Computed values

With PBEsol, we obtain for Nb1 Ni1 O4(001) in C2/m, no. 12 (12.2-Å-thick slab) a net spin moment of 0.10 μB per atom.
With HISS, we obtain for a neutral vacant Ir site (VIr) (site 1 of 5) in Hf3 Ir12 Sc1 in P4/mmm, no. 123 (supercell of 32 atoms) a density of electronic states g(E) within roughly 0.4 eV on either side of the Fermi level of 0.503 states/eV per atom.
With HSE06, we obtain for La2 Nb1 O8 Ta1 in P2, no. 3 a computed widest DOS gap near the Fermi level E_F of 5.078 eV and a computed E_gap (HOMO-LUMO) of 5.078 eV.
With LDA, we obtain for Bi-site Ge (GeBi) (site 1 of 2) in Bi2 O5 Sr2 in Pnma, no. 62 (1 of 8 replaced) a computed E_gap (HOMO-LUMO) of 0.000 eV.
With optB88-vdW, we obtain for Sr2Ag2ZrS5 in C2/m an E_f of -1.57 eV atom⁻¹.
Calculations on ScHf2Zr4 in R-3m with r2SCAN-L (remark: doubtful: it includes the strain energy of another functional's geometry) yield an E_f of 0.01 eV atom⁻¹.
Calculations on Al1 Co5(10-10) in P-62m, no. 189 (7.4-Å-thick slab) with r²SCAN yield a net spin moment of 1.47 μB per atom.
Calculations on a freestanding sheet of I1 O1 Sc1 with vdW-DF-cx yield an E_vac − E_VBM of 5.81 eV.
With r2SCAN+rVV10, we obtain for Rh-site Ir (IrRh) in Co2 Rh1 Ti1 in P4/mmm, no. 123 (1 of 8 replaced) (remark: doubtful: a missing or small moment may come from starting with too little spin, or none) a substitution energy of -0.31 eV.
With PBEsol, we obtain for orthorhombic GdInO3 an atomic volume of 13.1 Å^3/atom. In experiments on GdInO3 (P63cm), the volume is 14.27 Å³/atom (273 K, diffraction).
With r²SCAN, we obtain for Mo1 Ta7(100) in I4/mmm, no. 139 (6.9-Å-thick slab) a work function of 4.85 eV.
Calculations on Mg1 Pt2 Ti2(100) in P4/mbm, no. 127 (3.8-Å-thick slab) with PET-OMAD-S (machine-learned potential) yield a surface formation energy of 1.95 J m-2.
Calculations on C2 Si1 Ti4 in Cmcm, no. 63 with LDA yield a density of electronic states g(E) within roughly 0.4 eV on either side of the Fermi level of 0.497 states/eV per atom.
Calculations on Ta-site vanadium in A15 Ta3Sn (1 of 24 replaced) with r²SCAN yield a density of electronic states g(E) within roughly 0.4 eV on either side of the Fermi level of 0.947 states/eV per atom.
Calculations on Ba1 Bi2 O5 Sr1 in Pnma, no. 62 with LDA (remark: doubtful: it includes the strain energy of another functional's geometry) yield an E_f of -2.17 eV atom⁻¹.
Calculations on Ga2 O1 Sc4 in I4/mmm, no. 139 with r2SCAN+D3(BJ)-ATM yield a density of electronic states g(E) within roughly 0.2 eV on either side of the Fermi level of 0.417 states/eV per atom.
With rVV10, we obtain for a freestanding sheet of As2 O3 in P21, no. 4 (2-layer stack) (remark: doubtful) an E_vac − E_VBM of 6.14 eV.
Calculations on Bi-site W (WBi) in Bi1 Li1 O3 in R3c, no. 161 (1 of 8 replaced) with r2SCAN+rVV10 (remark: doubtful: it includes the strain energy of another functional's geometry) yield a substitution energy of -5.66 eV.
Calculations on Al1 In4 P2 Sb3(010) in Imm2, no. 44 (6.6-Å-thick slab) with HISS+SOC yield a computed minimum direct band gap of 1.018 eV.
With LDA, we obtain for Nb1 W2(10-10) in P-3m1, no. 164 (7.8-Å-thick slab) (remark: doubtful: it includes the strain energy of another functional's geometry) a surface formation energy of 3.62 J m-2.
With LDA, we obtain for B2 Mo2 V1(101) in P4/mbm, no. 127 (9.6-Å-thick slab) a work function of 4.36 eV.
Calculations on a neutral native H interstitial (H(i)) in H1 Rb1 S1 in Cmcm, no. 63 (supercell of 24 atoms) with r²SCAN yield a net μ_spin per cell of 1 Bohr magnetons and a maximum local spin moment of 0.478 Bohr magnetons.
Calculations on Al4 Fe1 Ge2 Sc2 in I4/mmm, no. 139 with PBEsol yield a density of electronic states g(E) within roughly 0.2 eV on either side of the Fermi level of 0.450 states/eV per atom.
With r²SCAN, we obtain for Co1 Fe1 Mn1 V1(110) in F-43m, no. 216 (8.0-Å-thick slab) (remark: doubtful) an average nearest-neighbor distance of 2.461 Å, a separation of the film's two opposite outermost atomic planes of 6.312 Å and a closest atom–atom distance of 2.419 Å.
Calculations on C3 Ta1 Ti2(10-10) in P-3m1, no. 164 (10.7-Å-thick slab) with PBEsol yield a surface formation energy of 4.08 J m-2.
Calculations on a neutral H interstitial (H(i)) in Cu2 Ga3 Zr2 in P21/m, no. 11 (supercell of 28 atoms) with SOGGA (remark: doubtful: the average over energy may be far from the value at the Fermi level itself, and can even change the other way) yield a density of electronic states g(E) within roughly 0.4 eV on either side of the Fermi level of 0.329 states/eV per atom.
Calculations on W-site Mo (Mo(W)) in Si10 Ta1 V2 W2 in I4/mmm, no. 139 (25% Mo doping) with r²SCAN yield a density of electronic states g(E) within roughly 0.4 eV on either side of the Fermi level of 0.273 states/eV per atom.
Calculations on the (010) surface of Ba2SrWO6 in C2/m (9.0 Å film) with rMS-RPBEl yield a computed minimum direct band gap of 2.769 eV.
Calculations on Ag1 Pt4(110) in I4/m, no. 87 (13.3-Å-thick slab) with HSE06 (remark: doubtful: it includes the strain energy of another functional's geometry) yield a surface formation energy of 2.28 J m-2.
With r2SCAN+rVV10, we obtain for the (010) surface of RbTlAu2I4 in I222 (4.3 Å film) a surface formation energy of 0.21 J m-2.
With HISS, we obtain for the (11-20) surface of CuSiAsS in R3m (5.6 Å film) (remark: doubtful: it includes the strain energy of another functional's geometry) a surface formation energy of 0.79 J m-2.
Calculations on CsGeBiBr6 in P312 with PBEsol yield a Hill shear modulus of 3.57 GPa, a Young's modulus (Voigt–Reuss–Hill average) of 9.70 GPa, an elastic stiffness c11 of 20.08 GPa and an elastic stiffness c12 of 12.38 GPa.